First-principles data

[PBEsol+D3(BJ)-ATM] MgHfIrIn (space group F-43m): electron band mass = 1.07 m_0
[r2SCAN+SOC] Pd4Te3Se5 (space group P3m1): enthalpy of formation = -0.3 eV/atom
[HSE06] Pt2Mo-type VNi2 (space group Immm), (010) plane strained biaxially by +0.8%: volume = 11 Å3/atom; vs lab value: unstrained VNi2 (Immm): volume = 11.57 Å³/atom (diffraction)
[HSE06] CN (space group Pnnm), -4.5% biaxial strain in the (010) plane: calculated direct band gap = 6.550 eV, ΔE vs. the undeformed cell = 89.22 meV/atom, mean in-plane stress σ∥ (positive = tensile) = -55.24 GPa
[r2SCAN] Cd4STe3 (space group P3m1): calculated energy gap = 0.7 eV
[MACE-MPA-0 (machine-learned potential)] AgAlB4 (space group P6/mmm): lowest zone-center optical phonon frequency (negative if imaginary) = -51.22 cm^-1
[PBEsol] Y2ZnAl (space group Fm-3m): electron-phonon resistivity at 300 K = 33 μΩ·cm
[r2SCAN] AuRhO2 (space group P63/mmc): electron band mass = 0.55 m_0